First-principles data

## Ga3In2As4Sb (Cm)
LDA results
remark: doubtful: it includes the strain energy of another functional's geometry
ΔH_f: -0.21 eV atom⁻¹

## germanium(IV) sulfide (Fdd2)
r2SCAN results
remark: doubtful: two programs disagree under PBEsol
a-axis length: 11.18 angstrom
unit-cell edge length c: 7.934 angstrom
measured: a = 11.66, b = 22.34, c = 6.86 Å (diffraction, on the paper's own axes)

## CuCdGaS₃ (Cm)
HSE06 results
CBM effective mass: 0.17 m0

## InGaSTe₂ (Cc), -1% biaxial strain in the (001) plane
GW (G0W0@HSE06) results
calculated minimum direct band gap: 2.496 eV

## Fr₄Na₄TeSe₃ (I4mm)
r²SCAN+D4 results
direction-averaged optical dielectric constant: 4.048
zero-frequency electronic refractive index (directional average): 2.012
Δn (n_e − n_o): -0.010

## Lu2PtAl3 (R-3m)
HSEsol results
calculated VBM–CBM gap: 0.00 eV

## Sr₂HgO₃ (R-3m)
r2SCAN results
calculated VBM–CBM gap: 2.71 eV

## BaPdO₃ (P6₃mc)
LDA results
CBM effective mass: 1.32 m0

## Cs₂MgH₄ (I4/mmm), +1.6% uniaxial strain along [100]
AM05 results
E_strain: 0.526 meV/atom
σ_uniaxial (tensile > 0): 0.523 GPa

## Sc₃Zr (Pmm2)
optB88-vdW results
mean atomic volume: 23.5 A^3/atom

## Rb₂Be₂BrCl₅ (Cm)
r2SCAN results
CBM effective mass: 0.45 m0

## Co₂AuSi₂ (P4/mbm)
HSE06 results
calculated VBM–CBM gap: 0.00 eV

## B₃N₂P (I-4m2), at 20 GPa
r2SCAN results
calculated VBM–CBM gap: 1.40 eV

## CaPdAg₄ (F-43m)
HISS results
remark: without LO-TO splitting
top zone-centre optical mode: 243 1/cm

## BaTeSe₂ (P4mm), +2% biaxial strain in the (001) plane
HSE03 results
remark: doubtful: the k-mesh, or the interpolation on it, may be too coarse
N(E) within ~0.2 eV of E_F: 0.212 states/eV per atom

## MgY₂Al₇ (P-4m2)
PBEsol results
frequency of the lowest Γ-point optical mode (negative values denote imaginary frequencies): 53.71 1/cm
phonon contribution to the basal-plane electrical resistivity at 300 K: 40.05 μΩ cm
c-axis resistivity due to electron-phonon scattering at 300 K: 36.42 μΩ cm
electron-phonon interaction constant lambda: 0.548
mean free path of electrons at 300 K: 4.816 nm